First-principles data

[PET-OMat-S (machine-learned potential)] TaNb4Ru5 (P2/m), +1.6% uniaxial strain along [001]: volume = 16.2 Å³ per atom
[r²SCANh] MgK2SiTeSe3 (#8): theoretical minimum direct band gap = 3.221 eV, median ħω of optical transitions = 6.498 eV
[hybrid DFT (HSE06)] HfNi3 (#59): bulk modulus = 190 GPa
[HSE03] WC2 (#166): Θ_D (elastic) = 583.6 K
[mBEEF] HfPdNi2Si4 (Pm): theoretical energy gap = 0.00 eV
[DFT (r2SCAN)] SrCoPdO6 (#162), +2% uniaxial strain along [0001]: volume = 13.2 Å³ per atom
[DFT (r2SCAN)] Cd2Zn2Hg2S3Se3 (#1): theoretical energy gap = 0.75 eV
[vdW-DF-cx] MoWCoAl6 (P2) (remark: doubtful: it includes the strain energy of another functional's geometry): formation energy per atom = -0.15 eV atom⁻¹
[PBE0] Sr2ScTaO6 (#123), +1.5% uniaxial strain along [001]: theoretical energy gap = 3.38 eV
[PET-OMAD-S+D3(BJ) (machine-learned potential)] Ca2PbCl6 (#162), +0.75% biaxial strain in the (0001) plane: volume = 27.0 Å³ per atom
[DFT (r2SCAN)] ScAlBr6 (#225): formation energy per atom = -1.49 eV atom⁻¹
[hybrid DFT (HSE06)] Ca2Ta2O7 (#12): a-axis length = 6.684 Å, cell parameter along the b axis = 9.772 Å, length of lattice vector c = 5.544 Å, D_calc = 5.172 g/cm^3, average nearest-neighbour interatomic distance = 1.942 Å, ∠(a, c) of the conventional cell = 100.7 °
[BEEF-vdW] gamma′-Ni3Al: bulk modulus = 173 GPa; vs experiment: bulk modulus 174 GPa
[PET-OMAD-S (machine-learned potential)] SrAlBi2 (P4/mmm): bulk modulus = 44 GPa
[PET-OMat-S (machine-learned potential)] ZnNbVO6 (#8), +1% uniaxial strain along [100]: elastic strain energy = 0.412 meV atom⁻¹, uniaxial stress (tension positive) = 1.081 GPa
[hybrid DFT (HSE06)] Mg2SeS (#115), -3% uniaxial strain along [100], other dimensions held: electron effective mass = 0.26 mₑ
[vdW-DF-cx] In2Ga2S5Se (#5): volume = 21.2 Å³ per atom
[hybrid DFT (HSE06)] Zr2CoNiSi2 (#12): formation energy per atom = -0.77 eV atom⁻¹
[WC] Mn2N (P-31m), spins 120° order: total magnetic moment per atom = 0.00 μ_B/atom
[DFT (PBEsol)] Cd2ZnSSe2 (#36), +2.4% uniaxial strain along [100], other dimensions held: electron effective mass = 0.08 mₑ
[r²SCAN+D3(BJ)] C29H23OP (#9), at 1 GPa (remark: doubtful: the cell isn't fully relaxed): volume = 9.2 Å³ per atom; vs experiment: C29H23OP (Cc) at ambient pressure: volume 10.57 Å³/atom (273 K, diffraction)
[hybrid DFT (HSE06)] LiHfCoGe (#216), on the lattice of LiHfIrGe: total magnetic moment per atom = 0.00 μ_B/atom
[rev-vdW-DF2] Se (#15), at 4 GPa: electron effective mass = 0.20 mₑ
[MACE-MPA-0 (machine-learned potential)] TmInTe2 (#166): volume = 33.9 Å³ per atom
[hybrid DFT (HSE06)] CdHg2S2Se (#36), at 4.5 GPa: a-axis length = 12.44 Å, cell parameter along the b axis = 7.181 Å, length of lattice vector c = 6.784 Å, D_calc = 7.200 g/cm^3, average nearest-neighbour interatomic distance = 2.517 Å, smallest first-neighbour distance of selenium = 2.600 Å
[MACE-MPA-0 (machine-learned potential)] LaScO3 (#74): volume = 13.5 Å³ per atom; vs experiment: LaScO3 (Pnma): volume 13.31 Å³/atom (diffraction)
[PET-OMat-S (machine-learned potential)] Cr5Re2 (#139): volume = 12.6 Å³ per atom
[optPBE-vdW] Mo2VSe4Te2 (#156): total magnetic moment per atom = 0.11 μ_B/atom
[DFT (PBEsol)] WFe6Ir (#123) (remark: doubtful): magnetocrystalline anisotropy energy (MAE, easy axis positive) = -0.830 meV atom⁻¹, MCA energy density (+ easy axis, − easy plane) = -11.07 MJ/m³
[MACE-MPA-0 (machine-learned potential)] In3Ga5Sb5As3 (#25): formation energy per atom = -0.18 eV atom⁻¹
[DFT (PBEsol)] YAuO2 (#194), +3% uniaxial strain along [11-20], other dimensions held: minimum optical phonon frequency ω_min at the Γ point (imaginary modes negative) = 28.16 cm⁻¹, orientationally averaged electronic relative permittivity ε_r,∞ = 5.556, long-wavelength index of refraction (isotropic average) = 2.357
[v2-sregTM] B20 MnSi (#198), at 15 GPa: total magnetic moment per atom = 0.49 μ_B/atom; vs experiment: MnSi (cubic B20, P213) at ambient pressure: saturation moment per atom 0.2 μB (single crystal, SQUID magnetometry)